Calculated properties

1. ordered Sr0.5Ca0.5TiO3 (space group Cmcm, #63), (001) in-plane biaxial strain of +2%: revPBE calculated lowest direct band-gap energy E_dir 2.061 eV
2. InGaAlN3 (space group P3m1), +2.25% biaxial strain in the (0001) plane, other dimensions held: HSE06@PBE calculated lowest direct band-gap energy E_dir 1.577 eV
3. Sc4AlN5 (space group R-3m): WC (remark: doubtful: the gap is so narrow that the bands may be crossed or inverted) calculated lowest direct band-gap energy E_dir 1.227 eV
4. Ba3O4Sn, 2D sheet, uniaxial Δa/a0 = +1%, with a the shortest lattice vector: HSE06@PBE calculated lowest direct band-gap energy E_dir 1.569 eV
5. AlH3 (space group R-3c), -2.25% biaxial strain in the (10-10) plane, other dimensions held: HSE06@PBE calculated lowest direct band-gap energy E_dir 4.208 eV [expt.: unstrained AlH3 (R-3c): optical gap 3.72 eV (powder, UV-vis diffuse reflectance absorption edge)]
6. ordered MgGe0.5Si0.5N2 (space group Pc, #7): HSEsol calculated lowest direct band-gap energy E_dir 5.062 eV
7. tin dioxide (space group C2/c, #15): DFT (r2SCAN) calculated lowest direct band-gap energy E_dir 1.181 eV [expt.: SnO2 (P42/mnm): band gap 3.5 eV (n-type electrode)]
8. HfZrO4 (space group P21/m): HSE06@PBE calculated lowest direct band-gap energy E_dir 6.328 eV
9. InGa7P8 (space group P3m1), +2% biaxial strain in the (0001) plane: HSE06@PBE calculated lowest direct band-gap energy E_dir 1.468 eV
10. ordered Si0.5Ge0.5 (space group Pmma, #51): optB88-vdW calculated lowest direct band-gap energy E_dir 0.723 eV
11. α-cristobalite silica (space group P41212, #92), under uniaxial strain of +2% in the [001] direction: DFT (LDA) calculated lowest direct band-gap energy E_dir 5.394 eV [expt.: unstrained SiO2 (P42/mnm): optical gap 8.75 eV (single crystal, 290 K, optical absorption threshold)]
12. dipotassium tungstate (space group C2/m, #12), (001)-plane biaxial strain: +1.6%, cell clamped out of plane: PBE0@PBE calculated lowest direct band-gap energy E_dir 7.104 eV
13. beta-lead(II) fluoride, applied [110]–[001] shear of +3%: HSE06@PBE calculated lowest direct band-gap energy E_dir 5.890 eV [expt.: unstrained PbF2 (Fm-3m): band gap 5.84 eV (298 K, reflectance)]
14. ordered AlSe0.5S0.5 (space group P-6m2, #187): HSE06@PBE calculated lowest direct band-gap energy E_dir 3.110 eV
15. MgO3Zn2 (space group P3m1, #156), under 16 GPa: HSE06@PBE calculated lowest direct band-gap energy E_dir 3.348 eV [expt.: MgO3Zn2 (alloy, P63mc): band gap 3.99 eV (film, optical transmission)]
16. InGa3N4 (space group Cm), -3% biaxial strain in the (100) plane: DFT (PBE) calculated lowest direct band-gap energy E_dir 0.796 eV [expt.: In0.25Ga0.75N (alloy, wurtzite, P63mc): band gap 2.71 eV (film, spectroscopic ellipsometry)]
17. S2Sb2Te (space group I41md, #109): DFT (PBEsol) calculated lowest direct band-gap energy E_dir 1.071 eV
18. lead selenide, 2D sheet: hybrid DFT (HSE06) calculated lowest direct band-gap energy E_dir 1.699 eV
19. ordered Ga0.75Al0.25P0.75As0.25 (space group Cm, #8), under uniaxial strain of +3% in the [010] direction: GW (G0W0@PBE) calculated lowest direct band-gap energy E_dir 2.087 eV
20. Nb2O5 (space group Pmmn), +2.25% biaxial strain in the (010) plane, other dimensions held: HSE06@PBE calculated lowest direct band-gap energy E_dir 4.956 eV [expt.: unstrained Nb2O5 (orthorhombic, Pbam): band gap 3.5 eV]
21. ordered Sn0.25Si0.75 (space group R3m, #160), (0001) in-plane biaxial strain of +3%: GW (G0W0@PBE) (remark: doubtful: the step to a band edge, which was taken from another method's bands, may not hold here) calculated lowest direct band-gap energy E_dir 0.465 eV
22. HgMgS2 (space group P3m1): GW (G0W0@PBE) calculated lowest direct band-gap energy E_dir 1.410 eV
23. S4Se4Sn3Ti (space group Cm, #8), under uniaxial strain of +3% in the [100] direction: hybrid DFT (HSE06) calculated lowest direct band-gap energy E_dir 0.783 eV
24. CdPbTe2 (space group R3m, #160): DFT (PBE) calculated lowest direct band-gap energy E_dir 1.401 eV